DFT results

CdRhNiHg in F-43m; rMS-RPBEl; mean atomic volume: 16 Å³ per atom
Zn3CdMgS5 in #160; MACE-MPA-0 (machine-learned potential); mean atomic volume: 22 Å³ per atom
Zr2PtPd in Cmmm; LDA; mean atomic volume: 18 Å³ per atom
zinc germanium nitride in #122; BEEF-vdW; mean atomic volume: 12 Å³ per atom [expt.: ZnGeN2 (Pna21): volume = 11.40 Å³/atom (diffraction)]
Zn4Cu2Rh in #139; PET-OMat-S (machine-learned potential); mean atomic volume: 15 Å³ per atom
NiLaO3 in #74; r2SCAN; mean atomic volume: 11 Å³ per atom [expt.: NiLaO3 (R-3c): volume = 11.30 Å³/atom (diffraction)]
ZnCoHf in #63, +0.75% uniaxial strain parallel to [100]; PBEsol; mean atomic volume: 15 Å³ per atom
2H-SiC in P63mc, -0.75% biaxial strain in the (11-20) plane; Tersoff (force field); mean atomic volume: 10 Å³ per atom [expt.: unstrained SiC (P63mc): volume = 10.34 Å³/atom (diffraction)]
GaSc2N3 in #71, +1.2% equibiaxial strain in (001); CHGNet 0.3.0 (machine-learned potential); mean atomic volume: 11 Å³ per atom
Ni2CuSc3 in #123; vdW-DF3-opt2; mean atomic volume: 16 Å³ per atom
AlCo2Si2 in #164; rMS-RPBEl; mean atomic volume: 12 Å³ per atom
BiIrTi in #216; PET-OMAD-S (machine-learned potential); mean atomic volume: 20 Å³ per atom